{"formula": "monoclinic AsBa2OPZn2", "sg": "Cm, monoclinic", "xc": "HSE", "computed direct band gap [eV]": 1.600}
{"formula": "Cd3SnTe3S", "sg": "Cm", "xc": "HSE", "computed direct band gap [eV]": 1.425}
{"formula": "monoclinic C2H9N11O8", "sg": "C2/c, monoclinic", "case": "pressure: 2 GPa", "xc": "r2SCAN+D3(BJ)", "computed direct band gap [eV]": 3.260}
{"formula": "Pb4CdS4Te", "sg": "I4/m", "xc": "r²SCAN", "computed direct band gap [eV]": 1.274}
{"formula": "β-Be3N2", "case": "+3% biaxial strain in (0001), no Poisson relaxation", "measured": "Be3N2 (Ia-3): band gap = 3.8 eV (film, ellipsometry)", "xc": "DD-r2SCANH", "computed direct band gap [eV]": 6.742}
{"formula": "orthorhombic ordered Hf0.5Zr0.5OSe", "sg": "Pmm2, orthorhombic", "case": "pressure: 2 GPa", "xc": "HSE06@PBE", "computed direct band gap [eV]": 1.837}
{"formula": "Be4FeGe", "sg": "F-43m", "case": "on the lattice of Be4FeSi", "xc": "HSE", "computed direct band gap [eV]": 0.302}
{"formula": "Ca2MgMoO6", "sg": "P-1", "case": "on the lattice of Sr2MgMoO6", "xc": "PBE0", "computed direct band gap [eV]": 4.376, "median optical excitation energy [eV]": 9.438}
{"formula": "tetragonal Br2Cl2MgRb2", "sg": "I4/mmm, tetragonal", "xc": "LDA", "computed direct band gap [eV]": 4.385}
{"formula": "Sr2Bi2O2Se3", "sg": "C2/m", "case": "+3% biaxial strain in the (001) plane", "xc": "r2SCAN+rVV10", "computed direct band gap [eV]": 1.441}
{"formula": "orthorhombic C2H6Cl5SeTa", "sg": "Cmc21, orthorhombic", "xc": "rVV10", "computed direct band gap [eV]": 2.084}
{"formula": "Cu2TeI6", "sg": "R-3", "xc": "HSE12s", "computed direct band gap [eV]": 2.229, "hole effective mass (harmonic mean over directions) [m0]": 0.791}
{"formula": "monoclinic ordered CdSnSb1.5P0.5", "sg": "C2, monoclinic", "xc": "HISS", "computed direct band gap [eV]": 0.619}
{"formula": "orthorhombic CuInSe4Sn", "sg": "Imma, orthorhombic", "xc": "EV93", "computed direct band gap [eV]": 0.331}
{"formula": "rutile O2Sn", "sg": "P42/mnm, tetragonal", "case": "-1.5% biaxial strain parallel to (100)", "measured": "unstrained O2Sn (P42/mnm): band gap = 3.6 eV (bulk)", "xc": "HSEsol", "computed direct band gap [eV]": 2.977}
{"formula": "tetragonal B7NP6", "sg": "I-4m2, tetragonal", "case": "+3% biaxial strain parallel to (001)", "xc": "optB88-vdW", "computed direct band gap [eV]": 0.671}